Simulation summary

1. orthorhombic GaTaO<sub>4</sub> (gallium tantalum oxide) (Cmmm, no. 65), no spin: r2SCAN mean atomic volume 10.9 Å³ per atom
2. Cu3InS4 (I-42m): r2SCAN+rVV10 plasma energy (minimum over polarisation directions) 3.52 eV, intermediate principal plasma energy normalized to the largest 0.89, solar absorptance of a flat surface 52 %, T<sub>vis</sub> (daylight, 200 nm thick film) 31 %, plasmonic figure of merit −ε′/ε″ at 555 nm 0.00, power reflection coefficient at 555 nm 6 %
3. fluorite CeO<sub>2</sub>: HSE06 mean atomic volume 13.1 Å³ per atom; vs experiment: volume = 13.19 Å³/atom (295 K, diffraction)
4. BeAlAsTe (R3m): r2SCAN energy above the lowest-energy combination of other phases 17 meV per atom
5. orthorhombic AsPSiZn (I2<sub>1</sub>2<sub>1</sub>2<sub>1</sub>, no. 24): r2SCAN's bands fitted to HSE06's (with spin-orbit coupling) electronic band gap used (HSE06 hybrid functional, spin-orbit effects included) 1.77 eV
6. NaCoPtO4 (Pnma): r2SCAN mean atomic volume 9.9 Å³ per atom
7. chalcopyrite InLiTe<sub>2</sub> (100): r2SCAN (remark: perhaps lowered by a distortion) surface formation energy 0.44 J m-2
8. Al3SiCN3 (P3m1), (0001) surface: r2SCAN (remark: may be polar) surface formation energy 3.49 J m-2
9. trigonal BaCu<sub>2</sub>TiTe<sub>4</sub> (barium copper titanium telluride) (P3<sub>1</sub>21, no. 152): r2SCAN net magnetization 0.00 μB/atom
10. orthorhombic F<sub>4</sub>HP (Pbcm, no. 57): BSE on r2SCAN P K-edge linear dichroism 1.30 Mb, BSE core-exciton binding energy of the first P K-edge peak 6.2 eV
11. tetragonal SrNbO<sub>3</sub> (strontium niobium oxide) (I4/mcm, no. 140): r2SCAN spectral width of the transparent region above the lowest plasmon frequency 2.75 eV, hyperbolic window width ΔE 0.00 eV, CIE 1976 a,b chroma 83, L* colour parameter 60, a* (redness/greenness) 50, b* 66
12. orthorhombic perovskite lanthanum chromium oxide, temperature: 300, mass of: La, mass: 45.0: Boltzmann equation in r2SCAN, with La's mass set to 45 (remark: without scattering by spins) κ<sub>l</sub>,b (300 K, BTE, r2SCAN, mass substitution on one element) 6.18 W m⁻¹ K⁻¹, lattice thermal conductivity along the c axis at 300 K (BTE, r2SCAN, one element's mass modified) 8.52 W m⁻¹ K⁻¹